DFT results

Q: What does r2SCAN+U give for NiNd2O4 (I4/mmm) (remark: 4f moments left out)?
A: The largest atomic moment is 1.59 μB, the magnetisation is 0.00 T and the lead of parallel spins over the best other order is -153 meV per magnetic atom.
As measured, NiNd2O4 (P42/ncm) has an ordered moment of 3.2 μB (for Nd, at 1.5 K, by neutron diffraction, on a polycrystal).

Q: What does PBE give for CsBaBr2Cl (Pnma)?
A: The density is 3.68 g/cm³, the energy above competing phases is 18 meV/atom and the cohesive energy is 3.54 eV/atom.

Task: estimate the r2SCAN+U result for Pb3VO5 (Cmcm).
Answer: volume 17 Å³/atom

Task: estimate the r2SCAN result for Bi2LaLi3 (P-3m1).
Answer: density 6.50 g/cm³, energy above competing phases -28 meV/atom and cohesive energy 3.09 eV/atom

Q: What does r2SCAN+U give for FeO2 (P-31m)?
A: The formation energy is -1.2 eV/atom.

Q: What does r2SCAN give for TiNbO2 (R-3m)?
A: The volume is 12 Å³/atom.

Q: What does HSE06 give for SrYbHf2O6 (Pmc21)?
A: The calculated band gap is 2.2 eV.

Q: What does r2SCAN+rVV10 give for magnesium ferrite (Cmcm)?
A: The magnetic moment is 0.0 μB/atom.
As measured, MgFe2O4 (spinel, Fd-3m) has a saturation moment per atom of 0.157 μB (extrapolated to 0 K).